Computed values

r2SCAN+D4 predicts that Ba5AsP7 (space group Cm) (remark: doubtful: it includes the strain energy of another functional's geometry) has a ΔEf of -1.01 eV per atom. r2SCAN+D3(BJ) gives W2NbC2Si (space group Cm) a computed energy band gap of 0.00 eV. DFT-r2SCAN gives Al2Ir (space group Pmmm) a ΔEf of -0.69 eV per atom. In the lab, unstrained WB (Cmcm) shows a band gap of 0 eV (a metal, no gap). DFT-r2SCAN predicts that β-WB (-1.2% uniaxial strain along [010]) has a computed energy band gap of 0.00 eV. DFT-r2SCAN predicts that InAl4As4Sb (space group R3m) has a volume of 25.2 Å³/atom. DFT-PBEsol predicts that Mg2CdHgS2Se2 (space group Pmm2) (+3% biaxial strain in the (010) plane, other dimensions held) has a computed direct gap Eg,dir of 0.994 eV. HSE12s predicts that MgZrZn (space group P4/nmm) (+3.6% biaxial strain in the (001) plane, other dimensions held) (remark: without LO-TO splitting) has a highest Γ-point phonon frequency of 200 cm^-1. LDA (VWN) gives Ti3TaIn2 (space group P4/mmm) a DOS within ~0.2 eV of EF of 0.750 states/eV per atom. WC predicts that K2AgSb (space group Cmcm) has a computed energy band gap of 1.12 eV. In the lab, Rb2Te (phase not stated) shows a band gap of 3.3 eV. DD-r2SCANH gives Rb2Te (space group P4/nmm) a computed energy band gap of 3.29 eV. DFT-r2SCAN predicts that Zn3Se2Te (space group Imm2) has a wavenumber of the lowest-lying optical phonon at the Brillouin zone centre (negative if imaginary) of 61.13 cm^-1. DFT-PBEsol gives Heusler ZrNi2Ga (space group Fm-3m) a DOS within ~0.2 eV of EF of 0.792 states/eV per atom, an average vF of 3.226 10⁵ m/s, an isotropically averaged Drude plasma energy of 4.210 eV and a ρ0λ averaged over transport directions of 9.841 10⁻¹⁶ Ω m². r2SCAN+D3(BJ)+SOC predicts that BeHgZn2S4 (space group R3m) has a computed direct gap Eg,dir of 1.415 eV. DFT-HSE06 predicts that B2NP (space group Pmn21) (-1.5% uniaxial strain along [010]) has a computed energy band gap of 1.46 eV. DFT-HSE06 gives CsY2TlSe4 (space group P-6m2) a volume of 30.8 Å³/atom. SCAN predicts that Sn2PbSi5 (space group Cmm2) has a DOS within ~0.2 eV of EF of 0.040 states/eV per atom.